Calculated properties

According to DFT-PBE, orthorhombic HfVN2 (#47) (-1.5% biaxial strain in the (001) plane) has a maximum first-shell bond length around nitrogen of 2.201 angstrom and a strain along the (001) plane normal of 0.530 %.

At the HSE06@PBE level, orthorhombic lead hafnate (#55) (+0.5% uniaxial strain along [010]) shows a calculated direct band gap of 3.732 eV. In experiments on unstrained PbHfO3 (perovskite, Pbam), the band gap is 3.4 eV (optical measurement).

According to DFT-PBE, rhombohedral TiBiSc2O6 (#155) (on the lattice of TiYSc2O6) has a magnetization M of 0.1 μB/atom.

At the DFT-PBE level, monoclinic AlGaSnO5 (#10) shows an average of the 6 shortest interatomic distances from the Al site of 1.974 angstrom.

According to rev-vdW-DF2, WTiTe4 (P-6m2) has an atomic volume of 26 A^3/atom.

According to WC, monoclinic Sc2InYN4 (#10) has an average electron effective mass of 0.28 m0.

According to HSE06@PBE, rhombohedral LaPb2TaO6 (#148) (R-3 order with 64% unlike pairs) has a calculated band gap of 3.3 eV.

According to DFT-PBEsol, monoclinic Zr2TiGeO8 (#8) (+1% biaxial strain in the (100) plane) (remark: doubtful) has an orientationally averaged effective hole mass (harmonic average) of 7.545 m0.